## HgBe4S5 in I-4m2
DFT (r2SCAN) results
remark: without LO-TO splitting
maximum zone-center phonon frequency (no LO-TO splitting): 638 cm^-1

## Mo4N3 in I4/mmm
PET-OMat-S (machine-learned potential) results
remark: without LO-TO splitting
maximum zone-center phonon frequency (no LO-TO splitting): 575 cm^-1

## Cd2HgZnSe4 in Cm, (001) in-plane biaxial strain of +1.6%, no out-of-plane cell relaxation
PET-OMat-S (machine-learned potential) results
remark: without LO-TO splitting
maximum zone-center phonon frequency (no LO-TO splitting): 179 cm^-1

## Fe2NiPb in F-43m
PET-OMat-S (machine-learned potential) results
remark: without LO-TO splitting
maximum zone-center phonon frequency (no LO-TO splitting): 205 cm^-1

## In8PAs3Sb4 in R3m
DFT (r2SCAN) results
remark: without LO-TO splitting
maximum zone-center phonon frequency (no LO-TO splitting): 302 cm^-1

## V6ZnSb in Pm-3
PET-OMat-S (machine-learned potential) results
remark: without LO-TO splitting
maximum zone-center phonon frequency (no LO-TO splitting): 252 cm^-1

## Al3P2As in I-4m2, +0.5% equibiaxial strain in (001)
DFT (r2SCAN) results
remark: without LO-TO splitting
maximum zone-center phonon frequency (no LO-TO splitting): 445 cm^-1

## B1 PbSe, sheared by +5.4% between the [001] and [110] axes
hybrid DFT (HSE06) results
remark: without LO-TO splitting
maximum zone-center phonon frequency (no LO-TO splitting): 44 cm^-1
experiment: unstrained PbSe (Fm-3m): zone-centre TO phonon = 5.4 meV (far-infrared reflection)

## 3R-MoSSe in R3m, under an applied pressure of 2 GPa
rev-vdW-DF2 results
remark: without LO-TO splitting
maximum zone-center phonon frequency (no LO-TO splitting): 432 cm^-1
experiment: MoSSe (P3m1): highest zone-centre phonon = 442 cm⁻¹ (film, 1 layer, 10 K, Raman)

## CdBeSSe in P3m1
DFT (PBEsol) results
remark: without LO-TO splitting
maximum zone-center phonon frequency (no LO-TO splitting): 604 cm^-1

## Mn5Si in Cmmm
PET-OMat-S (machine-learned potential) results
remark: without LO-TO splitting
maximum zone-center phonon frequency (no LO-TO splitting): 368 cm^-1

## Cr3Ru in Immm
DFT (PBEsol) results
remark: without LO-TO splitting
maximum zone-center phonon frequency (no LO-TO splitting): 295 cm^-1

## Al4AsBi3 in P-43m
SevenNet-0 (machine-learned potential) results
remark: without LO-TO splitting
maximum zone-center phonon frequency (no LO-TO splitting): 285 cm^-1

## ZrTiSe4 in P2/m, (100) in-plane biaxial strain of +3%, no out-of-plane cell relaxation
r²SCAN+D3(BJ) results
remark: without LO-TO splitting
maximum zone-center phonon frequency (no LO-TO splitting): 270 cm^-1

## SrAuF5 in P-1
DFT (PBEsol) results
remark: without LO-TO splitting
maximum zone-center phonon frequency (no LO-TO splitting): 582 cm^-1

## TaCo2Cu in P4/mmm
EAM (force field) results
remark: doubtful: it relaxed to a cell whose proportions differ from the given one's by over 8%; without LO-TO splitting
maximum zone-center phonon frequency (no LO-TO splitting): 284 cm^-1

## TaGeP in P4/nmm
hybrid DFT (HSE06) results
remark: without LO-TO splitting
maximum zone-center phonon frequency (no LO-TO splitting): 372 cm^-1

## Ru2CuZn in P4mm
DFT (PBEsol) results
remark: without LO-TO splitting
maximum zone-center phonon frequency (no LO-TO splitting): 283 cm^-1

## CaPdCuGa2 in I-4m2
PET-OMat-S (machine-learned potential) results
remark: without LO-TO splitting
maximum zone-center phonon frequency (no LO-TO splitting): 214 cm^-1

## SrPtO3 in Cmcm
DFT (PBEsol) results
remark: without LO-TO splitting
maximum zone-center phonon frequency (no LO-TO splitting): 621 cm^-1

## Cu2Si in Immm
DFT (PBEsol) results
remark: without LO-TO splitting
maximum zone-center phonon frequency (no LO-TO splitting): 295 cm^-1

## Hf2GaC in R-3m
hybrid DFT (HSE06) results
remark: without LO-TO splitting
maximum zone-center phonon frequency (no LO-TO splitting): 609 cm^-1

## Cu2CaSiS4 in I-42m
PET-OMAD-S (machine-learned potential) results
remark: without LO-TO splitting
maximum zone-center phonon frequency (no LO-TO splitting): 510 cm^-1

## CoPtSi4 in R-3m
PET-OMat-S (machine-learned potential) results
remark: without LO-TO splitting
maximum zone-center phonon frequency (no LO-TO splitting): 376 cm^-1